Crystal & Space group & Functional & Lattice constant a [Å] & Lattice constant b [Å] & Lattice constant c [Å] & measured \\
\hline
TiOCl & No. 59 & DFT-LDA & 3.175 & 3.941 & 7.272 & a = 3.354 Å (295 K, powder X-ray Rietveld refinement, on the paper's own axes) \\
lillianite Pb$_{3}$Bi$_{2}$S$_{6}$ & - & revPBE+D3 & 4.062 & 13.290 & 20.550 & a = 4.09, b = 13.58, c = 20.51 Å (diffraction, on the paper's own axes) \\